Computed values

[PBE] orthorhombic CoPtSi₂ (#31): density of states within about 0.4 eV of the Fermi level = 0.262 states/eV per atom
[PBEsol] trigonal GeSi₄C (#156): density of states within about 0.4 eV of the Fermi level = 0.087 states/eV per atom
[PBE] hexagonal Na₂InPb (#194): density of states within about 0.4 eV of the Fermi level = 0.453 states/eV per atom
[r2SCAN+rVV10] TaV5N6 (P-62m): density of states within about 0.4 eV of the Fermi level = 0.306 states/eV per atom
[PBEsol] tetragonal LaRu₂As₂ (#139), neutral ruthenium self-interstitial (Ruᵢ), supercell of 25 atoms: density of states within about 0.4 eV of the Fermi level = 0.476 states/eV per atom
[PBEsol] cubic Mo₄GaSe₈ (remark: doubtful): density of states within about 0.4 eV of the Fermi level = 0.379 states/eV per atom, spin polarisation near the Fermi level = -19.62 %
[PBEsol] C15 CaAl₂ (#227): density of states within about 0.4 eV of the Fermi level = 0.503 states/eV per atom
[PBEsol] C15 LuFe2 (Fd-3m): density of states within about 0.4 eV of the Fermi level = 0.930 states/eV per atom, spin polarisation near the Fermi level = -4.86 %, largest spin moment on one atom = 1.785 μB; vs experiment: ordered moment 1.67 μB (for Fe, polarized neutron scattering)
[r2SCAN+D3(BJ)-ATM] orthorhombic WMo₂VS₈ (#44): density of states within about 0.4 eV of the Fermi level = 0.220 states/eV per atom
[PBEsol] CsAg4Se3 (P4/mmm): density of states within about 0.4 eV of the Fermi level = 0.380 states/eV per atom
[PBE+D3(BJ)] ScSbSeTe2 (R3m), Cl substituting for Te (next to 3 Sc), 12.5% Cl: density of states within about 0.4 eV of the Fermi level = 0.269 states/eV per atom
[PBEsol] Mg3Cu5 (C222): density of states within about 0.4 eV of the Fermi level = 0.305 states/eV per atom
[PBEsol] monoclinic TaMo₃N₄ (#12), tungsten substituting for molybdenum (W_Mo) (site 1 of 2), x_W = 16.7%: density of states within about 0.4 eV of the Fermi level = 0.422 states/eV per atom
[r²SCAN] trigonal NbSiC₂ (#156), phosphorus substituting for carbon (P_C) (next to 3 Si), substitution level 1/16: density of states within about 0.4 eV of the Fermi level = 0.263 states/eV per atom
[PBEsol] Li3Sb (Pm-3m): density of states within about 0.4 eV of the Fermi level = 0.409 states/eV per atom
[PBEsol] rhombohedral ZrTa₄C₅ (#166): density of states within about 0.4 eV of the Fermi level = 0.272 states/eV per atom